DFT results

Task: estimate the r2SCAN+U result for Rb$_2$LiCoF$_6$ (#186) (remark: the magnetic order is undecided).
Answer: largest atomic moment 3.13 μB, magnetisation 0.00 T and lead of parallel spins over the best other order 0.0 meV per magnetic atom

Q: What does r2SCAN+rVV10 give for MnCrS$_2$Cl (#62)?
A: The largest atomic moment is 4.07 μB, the magnetisation is 0.00 T and the lead of parallel spins over the best other order is -29 meV per magnetic atom.

Q: What does r2SCAN give for MnCrF$_4$ (#140)?
A: The largest atomic moment is 4.38 μB, the magnetisation is 0.17 T and the lead of parallel spins over the best other order is -9 meV per magnetic atom.

Task: estimate the r2SCAN+U+rVV10 result for CsNiMoCl6 (P-6m2).
Answer: largest atomic moment 2.08 μB, magnetisation 0.00 T and lead of parallel spins over the best other order -45 meV per magnetic atom

Q: What does PBE+U give for Na$_3$Ni$_4$O$_8$ (#1) (remark: the magnetic order is undecided)?
A: The largest atomic moment is 1.39 μB, the magnetisation is 0.21 T, the size of the spin polarisation at Fermi level is 100 % and the lead of parallel spins over the best other order is 2 meV per magnetic atom.

Q: What does HSE06 give for FeS (#129)?
A: The largest atomic moment is 3.30 μB and the magnetisation is 0.00 T.
Experimentally, FeS (P-62c) has an ordered moment of 3.21 μB (for Fe).

Task: estimate the r2SCAN+U result for NaV2Cl6 (R3).
Answer: largest atomic moment 2.44 μB, magnetisation 0.29 T and lead of parallel spins over the best other order 7 meV per magnetic atom

Task: estimate the r2SCAN result for Ge$_3$VO$_8$ (#65).
Answer: largest atomic moment 0.81 μB, magnetisation 0.00 T and lead of parallel spins over the best other order -5.6 meV per magnetic atom

Q: What does r2SCAN+U give for CsCr2F6 (P212121)?
A: The largest atomic moment is 3.12 μB, the magnetisation is 0.00 T and the lead of parallel spins over the best other order is -2 meV per magnetic atom.

Task: estimate the PBE result for MnSn$_2$ (#140).
Answer: largest atomic moment 2.69 μB, magnetisation 0.00 T, size of the spin polarisation at Fermi level 0.0 % and lead of parallel spins over the best other order -11 meV per magnetic atom
Experimentally, it has an ordered moment of 2.33 μB (tetragonal, for Mn, 4.2 K).

Task: estimate the PBE result for Y$_3$Ni$_{13}$B$_2$ (#191).
Answer: largest atomic moment 0.30 μB, magnetisation 0.07 T, size of the spin polarisation at Fermi level 43 % and lead of parallel spins over the best other order 0.0 meV per magnetic atom
In experiments on Y3Ni13B2 (phase not stated), the saturation moment per atom is 0.0139 μB (5 K, in 5 T, weak ferromagnetism).

Task: estimate the r2SCAN+rVV10 result for TcOF2 (Cc).
Answer: largest atomic moment 1.20 μB, magnetisation 0.00 T and lead of parallel spins over the best other order -347 meV per magnetic atom